Simulation summary

When Ba2CaTaO6 [C2/m] is calculated with MACE-MPA-0 (machine-learned potential), the volume is 15.9 Å³ per atom. We ran MACE-MPA-0 (machine-learned potential) on NbSi [P2_13] and found that its volume is 16.3 Å³ per atom. We ran HSE06 on ZrTi2N [C2/m] and found that its volume is 15.0 Å³ per atom. When CaAgGeSi2 [I4mm] is calculated with r2SCAN, the volume is 19.6 Å³ per atom. We ran HSE06 on ordered CaGa1.5Al0.5 [Cm] and found that its volume is 21.6 Å³ per atom. We ran HSE03 on Hf3VC4 [Pm-3m] and found that its volume is 11.6 Å³ per atom. When Ag3AuS2 [R-3m] is calculated with SCAN+rVV10, the volume is 24.5 Å³ per atom. Experimentally, Ag3AuS2 (P4132) has a volume of 19.13 Å³/atom (diffraction). We ran rVV10 on InGaSb [P6_3/mmc] and found that its volume is 26.5 Å³ per atom. We ran PBEsol+D3(BJ) on GeGaSbSe [P3m1] (remark: doubtful: it relaxed to a cell whose proportions differ from the given one's by over 8%) and found that its volume is 24.9 Å³ per atom. We ran rVV10 on CaHg2Zn2Se5 [I-4m2] and found that its volume is 28.7 Å³ per atom. We ran HSE03 on ScAgCd2 [Fm-3m] and found that its volume is 20.1 Å³ per atom. When MnFeSi8 [Cmmm] is calculated with PBEsol, the volume is 14.1 Å³ per atom. When Cr2ZnB [P63/mmc] is calculated with PET-OMat-S (machine-learned potential), the volume is 11.4 Å³ per atom. We ran HSE06 on LaRuIrGa2 [I-4m2] and found that its volume is 18.8 Å³ per atom. We ran SG4 on Cu2Te [P63/mmc] and found that its volume is 18.6 Å³ per atom. When CaCu2Se2 [P-3m1] is calculated with LDA, the volume is 18.2 Å³ per atom. We ran PBE0 on ordered Rb0.5Na0.5MgAs [P4mm] and found that its volume is 27.1 Å³ per atom. When orthorhombic perovskite lanthanum scandium oxide (+2.4% uniaxial deformation along [010]) is calculated with r2SCAN+D3(BJ)-ATM, the volume is 13.4 Å³ per atom. Experiment gives unstrained LaScO3 (Pnma) a volume of 13.31 Å³/atom (diffraction). When Y2TiAlC [P4/mmm] is calculated with r2SCAN, the volume is 20.2 Å³ per atom. When c-titanium disulphide is calculated with HSE06, the volume is 19.6 Å³ per atom. In the lab, TiS2 (C2/m) shows a volume of 39.12 Å³/atom (diffraction). We ran optB86b-vdW on Ga3AlN3P [P3m1] and found that its volume is 13.4 Å³ per atom. When wurtzite-derived Mg2SbN3 [Cmc21] (-2.4% uniaxial strain along [001]) is calculated with PBEsol, the volume is 13.4 Å³ per atom. We ran HSE06 on ordered Sn0.3Ge0.1Si0.6 [R3m] and found that its volume is 24.5 Å³ per atom. We ran HISS+SOC on BaAgSi3 [I4mm] and found that its volume is 20.7 Å³ per atom.